Simulation summary

- AlSiCN [#156], -1.5% biaxial strain in the (11-20) plane: vdW-DF3-opt1 average volume per atom 10.3 Å³/atom
- PdF4 [Fdd2], +1.6% biaxial strain in the (001) plane: optB88-vdW average volume per atom 12.8 Å³/atom [measured: unstrained PdF4 (Fdd2): volume 12.57 Å³/atom (diffraction)]
- TaW2 [#227]: HISS average volume per atom 17.1 Å³/atom
- MgRh5 [P-62m], +2% biaxial strain in the (0001) plane: HSE03 average volume per atom 14.3 Å³/atom
- Mg3BN3 [#123], +2.4% uniaxial strain along [001]: PBEsol average volume per atom 10.8 Å³/atom [measured: unstrained Mg3BN3 (P63/mmc): volume 12.46 Å³/atom (diffraction)]
- GaAl4Sb5 [#160]: PET-OMAD-S+D3(BJ) (machine-learned potential) average volume per atom 28.1 Å³/atom
- NbIr [P4/mmm], -1.5% uniaxial strain along [100]: PET-OMAD-S (machine-learned potential) average volume per atom 15.5 Å³/atom [measured: unstrained NbIr (P4/mmm): volume 15.68 Å³/atom (diffraction)]
- GaAlAs2 [R3m]: PBEsol average volume per atom 22.8 Å³/atom
- Al2Y [#139]: r2SCAN average volume per atom 20.9 Å³/atom
- HfZr2CN2 [#44]: PET-OMAD-S (machine-learned potential) average volume per atom 12.0 Å³/atom
- AgCuSc2Se4 [#121], -0.75% uniaxial strain along [001]: r2SCAN average volume per atom 25.7 Å³/atom
- YSbO3 [#160]: PBE0 average volume per atom 17.7 Å³/atom
- AlInSi2S6 [Cm]: r2SCAN+D3(BJ) average volume per atom 20.9 Å³/atom
- AlB2P2As [#44], +0.5% biaxial strain in the (100) plane: r2SCAN average volume per atom 15.1 Å³/atom
- InGaP2 [#166]: HISS average volume per atom 22.7 Å³/atom
- AgZnSO4F [#15]: SevenNet-l3i5 (machine-learned potential) average volume per atom 12.8 Å³/atom
- A15-type V3Ge: TM average volume per atom 13.2 Å³/atom [measured: volume 13.48 Å³/atom (diffraction)]
- Al2GeSe [#122], +2% biaxial strain in the (001) plane: r2SCAN average volume per atom 24.2 Å³/atom
- ScTe [#194], at 1.5 GPa: PET-OMat-S (machine-learned potential) average volume per atom 25.0 Å³/atom [measured: ScTe (P63/mmc) at ambient pressure: volume 24.71 Å³/atom (293 K, diffraction)]
- CaH4S2Br2 [#12]: MACE-MPA-0+D3(BJ) (machine-learned potential) average volume per atom 19.4 Å³/atom
- In2Al3P3As2 [R3m]: PBEsol average volume per atom 23.3 Å³/atom
- In3GaPSb3 [#6]: CAM-B3LYP average volume per atom 30.8 Å³/atom
- Ta3Nb2Au [#123]: HSE06 average volume per atom 17.8 Å³/atom
- Sr4CdCuP2As2 [#6]: HSE06 average volume per atom 28.5 Å³/atom
- Ni2Cu [#164]: HSE06 (remark: doubtful) average volume per atom 11.4 Å³/atom
- SrMg3Cd2 [#191]: r2SCAN average volume per atom 26.1 Å³/atom
- Ga2Al2N3P [P3m1]: r2SCAN average volume per atom 12.8 Å³/atom
- TiAgAl2 [P4/mmm]: PET-OMAD-S (machine-learned potential) average volume per atom 15.8 Å³/atom
- ScRhNiLi [#216]: PET-OMat-S (machine-learned potential) average volume per atom 14.3 Å³/atom
- MoCu2 [C2/c]: r2SCAN+rVV10 average volume per atom 12.9 Å³/atom
- AcCuOTe [P4/nmm], +1% biaxial strain in the (001) plane: TM average volume per atom 21.1 Å³/atom
- GeSi7 [#115], -4.5% uniaxial strain along [001]: r2SCAN average volume per atom 20.0 Å³/atom